Calculated properties

| Compound | Space group | Theory | Result | lab value |
|---|---|---|---|---|
| ZrCuSiAs-type LaZnAsO | P4/nmm | DD-RSH-CAM | calculated band gap Eg 1.6 eV | optical gap = 1.5 eV (direct allowed; weak absorption tail below 3 eV, assigned with bulk data and calculations, optical absorption) |
| L10 CoPt | - | OFR2 | cell volume per atom 13 Å³ per atom | volume = 13.34 Å³/atom (diffraction) |